Compound  Space group  System  observed  Theory  Remark  Result
In5P4Sb  No. 8  neutral native indium interstitial (In_i), pure-element reservoirs, 30-atom supercell  -  optB86b-vdW  doubtful: it includes the strain energy of another functional's geometry  formation energy 1.95 eV
K2NiF4-type AgCs2F4(001)  No. 139  22.2 Å slab  -  PBE  -  density of states within about 0.2 eV of the Fermi level 0.456 states/eV per atom
Mg2O5Zn3  No. 44  -  -  SevenNet-l3i5 (machine-learned potential)  -  bulk modulus 123 GPa
trigonal tellurium  -  substitutional iodine (I_Te), sublattice concentration 1/27  -  LDA  doubtful: it includes the strain energy of another functional's geometry  substitution energy -0.25 eV
AlMo3W2  No. 6  -  -  SevenNet-0 (machine-learned potential)  -  transverse speed of sound in a polycrystal 1.321 km/s; elastic Debye temperature 178.5 K
orthorhombic nickel monogermanide(001)  No. 62  5.7 Å slab  -  RPBE  doubtful: it includes the strain energy of another functional's geometry  surface energy 1.35 J/m2
TaP4  C2/c  neutral P vacancy (next to 3 P and 1 Ta), 30-atom cell  -  PBEsol  -  density of states within about 0.4 eV of the Fermi level 0.402 states/eV per atom
aluminium monoxycarbide(11-20)  No. 187  5.2 Å slab  -  r²SCAN  -  ionization energy 4.96 eV
Sn2S3Se  Pm  sheet, 3 layers  -  LDA  -  mean electron effective mass 0.36 m_e
ZrNBr  Pmmn  -  -  PBE+D3(BJ)  -  calculated smallest direct gap 1.810 eV
CaCu5-type Cu5La  -  copper-site gold (Au_Cu) (8-fold site), dopant: Au, 3.33%  -  PBE  -  density of states within about 0.4 eV of the Fermi level 0.583 states/eV per atom
α-germanium(II) selenide  No. 62  isolated sheet, N = 3 layers  GeSe (Pnma): electron affinity = 4.27 eV (ionisation energy less the band gap)  LDA  -  electron affinity 3.81 eV